DFT results

triclinic W3RuS4 (space group P-1)
functional: DFT-r2SCAN
atomic volume: 16.2 A^3/atom

orthorhombic IrIn2 (space group Fddd), -3% (001) biaxial strain
functional: DFT-PBEsol
atomic volume: 18.9 A^3/atom

tetragonal Nb8V (space group I4/mmm), uniaxial strain ε = -1.6% along [001]
functional: PET-MAD-S 1.6 (machine-learned potential)
atomic volume: 17.6 A^3/atom

rhombohedral Bi2SSe2 (space group R3m)
functional: r2SCAN+rVV10
atomic volume: 28.1 A^3/atom

rock salt SnSe, +2.25% (111) biaxial strain
functional: DFT-r2SCAN
atomic volume: 27.7 A^3/atom
measured: unstrained SnSe (Fm-3m): volume = 27.27 Å³/atom (diffraction)

tetragonal BiPOS2 (space group P4/nmm)
functional: r2SCAN+D3(BJ)
atomic volume: 18.0 A^3/atom

trigonal Ni5Al3 (space group P3m1)
functional: DFT-HSE06
remark: doubtful
atomic volume: 12.4 A^3/atom

AgCl (space group R3m)
functional: MACE-MPA-0 (machine-learned potential)
atomic volume: 28.1 A^3/atom
measured: AgCl (Fm-3m): volume = 21.33 Å³/atom (diffraction)

monoclinic Ba2BiTaO6
functional: DFT-HSE06
atomic volume: 15.7 A^3/atom

rhombohedral InAlO3 (space group R3c)
functional: SCAN+rVV10
atomic volume: 10.1 A^3/atom

monoclinic ThSnSe3 (space group P21/m)
functional: SCAN
atomic volume: 28.4 A^3/atom

tetragonal UCuSb2 (space group P4/nmm)
functional: PET-OMat-S (machine-learned potential)
atomic volume: 22.7 A^3/atom

tetragonal NaLiBa2Nb4O12 (space group I4/mmm)
functional: DFT-PBEsol
atomic volume: 12.9 A^3/atom

IrBiS (space group P213), -3.6% uniaxial strain along [001]
functional: r2SCAN+D3(BJ)+SOC
atomic volume: 19.0 A^3/atom

Ni4SnSb (space group P4mm)
functional: DFT-HSE06
atomic volume: 14.2 A^3/atom

triclinic C3H6N8 (space group P-1), under an applied pressure of 0.5 GPa
functional: r2SCAN+D3(BJ)
atomic volume: 8.2 A^3/atom
measured: C3H6N8 (P-1) at ambient pressure: volume = 8.57 Å³/atom (150 K, diffraction)

rhombohedral TlGaSeTe (space group R3m)
functional: DFT (LDA)
atomic volume: 29.2 A^3/atom

Hf2CAs (space group P63/mmc), -2% biaxial strain in the (0001) plane
functional: PET-MAD-S 1.6 (machine-learned potential)
atomic volume: 15.3 A^3/atom

NiAuAl4 (space group P3m1)
functional: EAM (force field)
remark: doubtful: it relaxed to a cell whose proportions differ from the given one's by over 8%
atomic volume: 16.0 A^3/atom

monoclinic C4Cl6 (space group C2/m)
functional: PET-MAD-S 1.6+D3(BJ) (machine-learned potential)
atomic volume: 25.2 A^3/atom

trigonal TeAs2 (space group P-3m1), uniaxial strain ε = +0.75% along [1-100]
functional: SCAN+rVV10
atomic volume: 24.2 A^3/atom

orthorhombic CsNpAgS3 (space group Cmcm), +3.6% (001) biaxial strain
functional: PET-OMat-S (machine-learned potential)
atomic volume: 30.0 A^3/atom
measured: unstrained CsNpAgS3 (Cmcm): volume = 26.86 Å³/atom (100 K, diffraction)

trigonal MgCd3Zn2Se6 (space group P3m1)
functional: DFT-PBEsol
atomic volume: 25.9 A^3/atom

rhombohedral Ti3TaC2N2 (space group R-3m), +1.5% (10-10) biaxial strain
functional: GFN1-xTB (tight binding)
atomic volume: 9.3 A^3/atom